Calculated properties

formula & symmetry & case & theory & remark & result & observed \\
\hline
boron nitride (BN) & P$\bar{6}$m2, #187 & - & PET-OMAD-S (machine-learned potential) & - & total energy per atom referenced to the wurtzite (B4) structure 2473 meV atom⁻¹ & - \\
ordered Ge$_{1.5}$Si$_{1.5}$N$_4$ & Cc, #9 & (001) plane strained biaxially by +1% & GGA-PBEsol & doubtful & hole conductivity effective mass (directional harmonic mean) 1.262 m_e & - \\
zinc-blende gallium(III) nitride & - & - & vdW-DF-cx & - & polycrystalline shear modulus in the Voigt-Reuss-Hill approximation 105.0 GPa; Young's modulus (Voigt–Reuss–Hill average) 265.1 GPa; elastic modulus C$_{11}$ 267.1 GPa; elastic modulus C$_{12}$ 145.6 GPa; elastic modulus C$_{44}$ 151.4 GPa & C11 285 GPa (4.7 K, picosecond acoustics); GaN (F-43m): Young's modulus 293 GPa (film, Berkovich nanoindentation), C12 149 GPa (film, 515 nm, 295 K, surface Brillouin scattering), C44 157.7 GPa (film, 515 nm, 295 K, surface Brillouin scattering); GaN (P63mc): shear modulus 118 GPa \\
cubic sodium thioantimonate & - & at 1 gigapascals & PET-MAD-S 1.6 (machine-learned potential) & - & V/N 22.1 A^3/atom & Na3SbS4 (P-421c) at ambient pressure: volume 23.39 Å³/atom (diffraction) \\
SnSiO4 & F-43m & - & GGA-PBE & without LO-TO splitting & highest phonon wavenumber at q = 0 (without LO–TO splitting) 1037 cm-1 & - \\
WReO$_6$ & - & atomically thin sheet & GGA-PBE & doubtful & work function Φ 5.77 eV & - \\
Sc$_2$GaN$_3$ & P$\bar{6}$m2, #187 & P3m1 ordering, 33% unlike pairs & PET-MAD-S 1.6 (machine-learned potential) & - & relative energy vs. the P3m1 ordering with 17% heteroatomic pairs -19.15 meV atom⁻¹ & - \\
fluorite-type CoSi2 & Fm-3m & - & r²SCAN & - & DOS within ~0.2 eV of E$_F$ 0.330 states/eV per atom; mean Fermi velocity ⟨v$_F$⟩ 7.832 10⁵ m/s & - \\
MgCdZnS3 & P3m1 & - & SevenNet-l3i5 (machine-learned potential) & - & bulk modulus K 58 GPa & - \\
InGa2N2Sb & P3m1 & - & PET-OMAD-S (machine-learned potential) & without LO-TO splitting & highest phonon wavenumber at q = 0 (without LO–TO splitting) 604 cm-1 & - \\
NiTa$_2$ & Fm$\bar{3}$m, #225 & - & GGA-PBE & - & DOS within ~0.2 eV of E$_F$ 1.179 states/eV per atom & - \\
Bi$_2$Te$_2$Se & R$\bar{3}$m, #166 & - & PBE+D3(BJ) & without LO-TO splitting & highest phonon wavenumber at q = 0 (without LO–TO splitting) 150 cm-1 & highest zone-centre phonon 154.7 cm⁻¹ (4 K, Raman scattering) \\
rutile stannic oxide & P4$_2$/mnm, #136 & under biaxial strain of +1.6% in the (001) plane, other dimensions fixed & GGA-PBE & - & conduction-band effective mass 0.15 m_e & unstrained SnO2 (P42/mnm): electron mass 0.3 m_e (density-of-states) \\
TaNbS$_5$ & Pmm2, #25 & - & PBE0@PBE & - & calculated VBM–CBM gap 2.21 eV & - \\
ordered Hf$_{0.5}$Zr$_{0.5}$O$_2$ & Pmmn, #59 & (001) plane strained biaxially by +1% & vdW-DF-cx & doubtful & hole conductivity effective mass (directional harmonic mean) 1.467 m_e & - \\
FeCo$_2$Se$_4$ & C2/m, #12 & - & GGA-PBE & - & V/N 16.6 A^3/atom & - \\
Ni$_2$Cu$_3$ & R$\bar{3}$m, #166 & under uniaxial strain of +3% in the [0001] direction & MACE-MPA-0 (machine-learned potential) & - & V/N 11.7 A^3/atom & - \\
YZn$_5$ & P6/mmm, #191 & - & PET-OMAD-S (machine-learned potential) & - & V/N 16.2 A^3/atom & volume 17.00 Å³/atom (diffraction) \\
InGaS2 & P-6m2 & on the lattice of InGaSe2 & PET-OMAD-S+D3(BJ) (machine-learned potential) & - & polycrystalline shear modulus in the Voigt-Reuss-Hill approximation 13.15 GPa; Young's modulus (Voigt–Reuss–Hill average) 30.04 GPa; elastic modulus C$_{11}$ 64.43 GPa; elastic modulus C$_{12}$ 14.96 GPa; elastic modulus C$_{13}$ 1.18 GPa; elastic modulus C$_{33}$ 10.41 GPa & - \\
NbSiC$_2$ & R3m, #160 & - & PET-MAD-S 1.6 (machine-learned potential) & - & elastic modulus C$_{44}$ 67.99 GPa; Poisson's ratio ν$_H$ in the Hill approximation 0.287; polycrystalline longitudinal sound velocity 8.170 km s⁻¹; transverse sound velocity v$_t$ of the polycrystalline aggregate 4.463 km s⁻¹; elastic-constant Debye temperature T$_D$ 643.8 K & - \\
Na$_4$HgP$_2$ & R$\bar{3}$m, #166 & - & GGA-PBEsol & - & V/N 25.9 A^3/atom & volume 26.32 Å³/atom (diffraction) \\
Cu & Fm-3m & +2.4% uniaxial strain along [111] & GGA-PBEsol & - & V/N 11.4 A^3/atom & unstrained Cu (Fm-3m): volume 11.83 Å³/atom (diffraction) \\
ZnSc$_2$O$_4$ & Fd$\bar{3}$m, #227 & - & GGA-PBEsol & - & lowest zone-centre optic mode frequency (negative when imaginary) 110.2 cm-1 & - \\
Mn$_3$Co$_2$Ni & P$\bar{3}$m1, #164 & - & SevenNet-0 (machine-learned potential) & - & E$_f$ -0.02 eV per atom & - \\